Benchmark for C14H8S2 (P21/c)

### Volume
| source | value | notes |
|---|---|---|
| HSE06+D3 | 11.2 Å³/atom | calculated |
| r2SCAN+rVV10 | 10.7 Å³/atom | calculated |
| SevenNet-l3i5+D3(BJ) (machine-learned potential) | 11.25 Å³/atom | calculated |
| DFT-LDA | 9.992 Å³/atom | calculated |
| PET-OMAD-S+D3(BJ) (machine-learned potential) | 10.27 Å³/atom | calculated |
| HSE06+D3(BJ) | 10.82 Å³/atom | calculated |
| r2SCAN+D3(BJ) | 10.78 Å³/atom | calculated |
| r2SCAN+D4 | 10.87 Å³/atom | calculated |
| rVV10 | 10.75 Å³/atom | calculated |
| lab | 11.02 Å³/atom | 123 K, diffraction |
| lab | 11.53 Å³/atom | 293 K, diffraction |

### Band gap
| source | value | notes |
|---|---|---|
| HLE17 | 2.84 eV | calculated |
| mBEEF | 2.86 eV | calculated |
| SCC-DFTB+LJ (tight binding) | 2.55 eV | calculated |
| HSE12 | 3.65 eV | calculated |
| r2SCAN+D3(BJ) | 2.79 eV | calculated |
| GW (G0W0 from PBEsol) | 4.27 eV | calculated |
| B3PW91 | 3.92 eV | calculated |
| DFT-LDA | 2.53 eV | calculated |
| r2SCAN meta-GGA | 2.79 eV | calculated |
| rVV10 | 2.50 eV | calculated |
| r2SCAN+rVV10 | 2.78 eV | calculated |
| HSE06 hybrid DFT | 3.37 eV | calculated |
| PBEsol+D3(BJ) | 2.57 eV | calculated |
| evGW0@r2SCAN | 4.62 eV | calculated |
| lab | 3.25 eV | optical gap, powder, absorption edge in diffuse reflectance |